PBE run on TaPb2YO6 in Amm2, No. 38 finished: calculated band gap = 2.84 eV
PBE run on krutaite (copper diselenide), (110) facet, 6.6 Å film finished: calculated band gap = 0.00 eV [measured: bulk CuSe2 (Pa-3): band gap = 0 eV (a metal, no gap)]
HSE06 run on vacancy-ordered double perovskite dicesium tin hexaiodide finished: calculated band gap = 0.71 eV
PBE0@PBE run on GaInSSe in R3m, No. 160, 2D sheet, 1 layer finished: calculated band gap = 3.38 eV
HSE06@PBE run on polar orthorhombic zirconium(IV) oxide(010) surface, 5.1 Å film finished: calculated band gap = 5.02 eV [measured: bulk ZrO2 (phase not stated): band gap = 5.8 eV (indirect)]
PBEsol+D3 run on ordered Ga0.5Al0.5N in P3m1, No. 156 finished: calculated band gap = 2.94 eV
vdW-DF-C09 run on Cd6Se3TeS2 in Cm finished: calculated band gap = 0.70 eV
PBEsol run on Ca2Sr2SiGe(100) surface in Pmn21, No. 31, 7.4 Å film (remark: doubtful: the gap is so narrow that the bands may be crossed or inverted) finished: calculated band gap = 0.04 eV